First-principles data

With DFT (PBEsol), we obtain for delafossite YCuO$_2$ (R-3m) (+2% (0001) biaxial strain) a directionally averaged hole effective mass (harmonic mean) of 1.612 m0, an elastic strain energy of 6.416 meV/atom and a mean in-plane normal stress in the tension-positive convention of 3.719 GPa. Experimentally, CaMgC2O6 (R-3) has a volume of 10.65 Å³/atom (diffraction). With rVV10, we obtain for dolomite (CaMgC$_2$O$_6$) a volume per atom of 10.8 Å^3/atom. With MACE-MPA-0 (machine-learned potential), we obtain for cubic Ti$_6$Zn$_2$C (Fm-3m) a Voigt–Reuss–Hill shear modulus of 47.15 GPa, a Young's modulus E in the Hill approximation of 124.4 GPa, an elastic constant C$_{11}$ of 147.5 GPa, an elastic constant C$_{12}$ of 98.16 GPa, an elastic constant C$_{44}$ of 72.59 GPa and a ν$_H$ of 0.319. With hybrid DFT (HSE06), we obtain for trigonal Li$_3$AgSc$_4$Se$_8$ (P-3m1) a computed VBM–CBM gap of 1.55 eV. Calculations on rhombohedral VS$_2$H (R3m) with HSE06+D3 yield a computed VBM–CBM gap of 1.72 eV. With PET-OMat-S (machine-learned potential), we obtain for monoclinic Ru$_6$Cu$_2$IrCo$_6$ (Cm) (under uniaxial strain of -0.8% in the [001] direction) (remark: not the ground state) a volume per atom of 12.5 Å^3/atom. With DFT (PBEsol), we obtain for monoclinic RhNiCu$_5$ (Cm) a volume per atom of 11.6 Å^3/atom. Calculations on hexagonal Li$_6$AsBi (P-6m2) with BEEF-vdW yield a min. optical phonon freq. at Γ (imag. as negative) of -250.6 cm⁻¹. In experiments on CdS (F-43m), the volume is 24.81 Å³/atom (diffraction). Calculations on rock salt CdS (Fm-3m) with r²SCANh yield a volume per atom of 20.2 Å^3/atom. Calculations on tetragonal MgPd$_5$Al$_4$ (P4/mmm) (ε$_{biax}$ = -3% in the (100) plane, all other strains zero) with DFT-LDA yield an electronic density of states near the Fermi level (within about 0.2 eV) of 0.323 states/eV per atom. Calculations on trigonal Ba$_2$I$_3$Br (P-3m1) with DFT (r2SCAN) yield an E$_{form}$ of -2.19 eV per atom. Calculations on orthorhombic Ga$_5$P$_2$AsSb$_2$ (Imm2) with r²SCAN+D3(BJ) yield a computed VBM–CBM gap of 0.61 eV. Calculations on VIrRhCo (Pmmm) with hybrid DFT (HSE06) yield a min. optical phonon freq. at Γ (imag. as negative) of 132.6 cm⁻¹. Calculations on orthorhombic Ba$_3$Ti$_2$O$_7$ (Imm2) (-2% (010) biaxial strain) with rigid-ion Morse (force field) yield a volume per atom of 14.0 Å^3/atom. With MACE-MPA-0 (machine-learned potential), we obtain for orthorhombic Mn$_2$CoNi$_4$ (Imm2) (remark: without LO-TO splitting) a highest phonon wavenumber at q = 0 (without LO–TO splitting) of 235 cm⁻¹. With rev-vdW-DF2, we obtain for VMo2TaTe8 (P3m1) a volume per atom of 25.6 Å^3/atom.